Computed values

CeZnSbO (P4/nmm); r2SCAN meta-GGA; average volume of cerium atoms by Bader partitioning 19.9 Å3; average volume of zinc atoms by Bader partitioning 15.8 Å3; average volume of antimony atoms by Bader partitioning 34.6 Å3; average volume of oxygen atoms by Bader partitioning 13.5 Å3
Sr-La-Rh compound SrLaRh (P3m1); r²SCAN+rVV10; interband ε$_{2}$ at 0.5 eV 60; interband ε$_{2}$ at 0.75 eV 34; interband ε$_{2}$ at 1 eV 26; interband ε$_{2}$ at 1.25 eV 19; interband ε$_{2}$ at 1.5 eV 16; interband ε$_{2}$ at 2 eV 14
Sr-Mn-Sn compound SrMnSn (P4/nmm); r2SCAN meta-GGA; V/N 28.1 A^3/atom [experiment: volume 28.01 Å³/atom (diffraction)]
Mg$_{4}$MnB$_{10}$ (magnesium manganese boride) (P6/mmm); r2SCAN meta-GGA; Mn 3d PDOS per atom integrated over occupied states 5.5; occupied Mn 3d band centre relative to E$_{F}$ -3.11 eV; B 2p PDOS per atom integrated over occupied states 2.8; occupied B 2p band centre relative to E$_{F}$ -4.24 eV
Ca$_{2}$YbCu$_{2}$O$_{4}$Br$_{2}$ (I4/mmm); r²SCAN+rVV10; computed energy band gap 0.00 eV
MgCd2S3 (Cmc21); r2SCAN meta-GGA; G-modulus 18.1 GPa; tensile modulus 49.4 GPa; Poisson's ratio (μ) 0.36; D$_{calc}$ 3.91 g/cm3; bulk modulus of elasticity 60.0 GPa; A$_{U}$ 0.12
BaMo$_{2}$O$_{5}$(SeO$_{3}$)$_{2}$ (Cmc2$_{1}$); r2SCAN meta-GGA; magnitude of the Mo quadrupole coupling constant 3.33 MHz; highest Mo NQR frequency 0.980 MHz; zz component of the Se electric-field-gradient tensor in its principal axis system -34.4 ×10²¹ V/m²; (V$_{xx}$ − V$_{yy}$)/V$_{zz}$ at the Se site 0.09
BaAs$_{2}$F$_{8}$ (C2/m); r²SCAN+rVV10 shifted to the HSE06 gap; principal refractive index at 589 nm (axis inclined 26° to c) 1.59; index of refraction for b-polarized light (589 nm) 1.63; principal refractive index at 589 nm (19° from a) 1.69